Formula  Symmetry  System  Functional  Remark  Result  measured
Na2LiSn3N3  P31m  -  r2SCAN+rVV10  -  calculated smallest direct gap 1.98 eV  -
Ba3SiO  Cmcm  -  r2SCAN+rVV10  -  K0 36 GPa  -
InS  I4/mcm  -  HSEsol  -  calculated bandgap energy 0.5 eV  InS (Pnnm): band gap 1.9 eV (single crystal, 300 K, optical measurements)
B2TeF6  P21  -  r2SCAN+rVV10  -  volume 17 Å³/atom  -
Zn4B6O13  I-43m  -  DFT-HSE06  -  calculated smallest direct gap 5.64 eV  band gap 5.71 eV (UV cutoff edge in transmission)
GaMn2MgSiTe6  P31c  -  DFT-r2SCAN  -  E_f -0.5 eV per atom  -
HfTi2O6  Fddd  compare: mixture  DFT (LDA)  -  V0 (LDA) 11.87 Å³/atom; LDA formation energy -3.508 eV per atom  -
V2PbSrO8  C2/c  -  r2SCAN+U  -  volume 16 Å³/atom  -
AlGaRb2F6  Fm-3m  -  r2SCAN+rVV10  -  K0 50 GPa  -
Sc2CsAsSe2  P63/mmc  -  r2SCAN+rVV10  -  net magnetization 0.0 μB/atom  -
V7La23CaBO48  Pm  -  DFT-HSE06  -  calculated bandgap energy 2.2 eV  -
In4Pt9Sc (10-12) surface  P63/mmc  -  DFT-r2SCAN  -  surface energy 1.5 J/m²  -
GeNb2Te4  C2/m  -  r2SCAN+rVV10  -  K0 63 GPa  -
ScAsO3  Pnma  -  DFT-r2SCAN  -  E_f -2.5 eV per atom  -
rhombohedral Cr2S3  R-3  -  DFT-r2SCAN  -  mass per unit volume 3.86 g/cc; cohesive energy (E_coh) 4.21 eV per atom  density 3.77 g/cm³ (rhombohedral); Cr2S3 (phase not stated): cohesive energy 4.05 eV per atom (heats of formation)
Al2BeO4 (3 1 1) surface  Fd-3m  -  DFT-r2SCAN  may be polar  surface energy 2.0 J/m²  -
AuZr28Sc8C32SCl6  P3m1  -  DFT-r2SCAN  -  net magnetization 0.0 μB/atom  -
Ag2SrGeS4  Ama2  -  HSE06+D3  -  net magnetization 0.0 μB/atom  -
Au5Cu2Pt (1 1 1) surface  P4/mmm  -  DFT-r2SCAN  -  work function φ 5.0 eV  -
Ti3Pb2O8  Pbam  -  DFT-HSE06  -  calculated smallest direct gap 4.01 eV  -
CuTe2O4Br  Pca21  -  r2SCAN+rVV10  -  net magnetization 0.0 μB/atom  -
In17GdAs6TeSe35  P1  -  r2SCAN+rVV10  -  mass per unit volume 5.47 g/cc; energy relative to competing phases 51 meV per atom; cohesive energy (E_coh) 3.29 eV per atom  -
NbMn  Pm-3m  -  DFT-r2SCAN  -  mass per unit volume 8.64 g/cc; cohesive energy (E_coh) 4.81 eV per atom; electronic density of states at the Fermi level N(EF) 0.30 per eV per atom  -
Li2SrCaMgSiN4  P21/m  (100) surface  DFT-r2SCAN  -  surface energy 0.9 J/m²  -